Formula  Symmetry  Method  Remark  Calculated band gap [eV]  expt.
Bi4O7  P-1  r2SCAN  -  1.53  band gap = 1.89 eV (optical gap quoted from earlier work)
tetragonal CrMo3  P4/nmm, #129  r2SCAN  -  0.00  -
monoclinic samarium oxymolybdate  -  r2SCANh  4f levels left out  3.29  -
tetragonal Fr2KSb  P4/nmm, #129  HSE06  -  0.95  -
double perovskite Ca3O6Os  -  r2SCAN  -  0.00  -
tetragonal Au2LaSb2  P4/nmm, #129  r2SCAN+rVV10  -  0.00  -
triclinic S17Se13W9  P1, #1  HSE06  -  2.10  -
BaBeSiO4  P63  HSE06  -  6.54  -